Na2Pd3O4 (Immm, #71)
functional: r²SCAN+rVV10
computed band gap: 0.61 eV

In2Te2S (Cc, #9)
functional: r²SCAN+rVV10
computed band gap: 0.63 eV

Y6TeO12 (R-3, #148)
functional: HSE
computed band gap: 4.75 eV

SrLaTa2O3N3 (Pc, #7)
functional: HSE
computed band gap: 2.07 eV

Mg3Nb6O11 (P-3m1, #164)
functional: GGA-PBEsol
computed band gap: 0.17 eV

CdAl4As4Se (R3m)
functional: r²SCAN
computed band gap: 1.93 eV

CaSiO3 (calcium metasilicate) (P21/c, #14)
functional: HSE
computed band gap: 6.74 eV

RbGeIO6 (P312, #149)
functional: HSE
computed band gap: 4.75 eV

Be8Sn7SiAs12P4 (P1, #1)
functional: r²SCANh
computed band gap: 1.49 eV

Sc6Fe2In (Immm, #71)
functional: r²SCAN
computed band gap: 0.00 eV

Cu63Sn (Fm-3m, #225)
functional: r²SCAN
computed band gap: 0.00 eV

Cr7IrN16 (Amm2, #38)
functional: HSE
computed band gap: 0.00 eV

BeB2C2 (Pmmn, #59)
functional: HSEsol
computed band gap: 1.00 eV

ordered Cd0.2Zn0.8Se (I-4, #82)
functional: DD-r²SCANH with spin-orbit coupling
computed band gap: 2.48 eV
measured: Cd0.2Zn0.8Se (alloy, zincblende, F-43m): band gap 2.37 eV (film, 300 K, spectroscopic ellipsometry)

Ba2Ta2O7 (Cmcm, #63)
functional: HSE
computed band gap: 4.35 eV

Cd16Be7RhO24 (P1, #1)
functional: HSE
computed band gap: 0.76 eV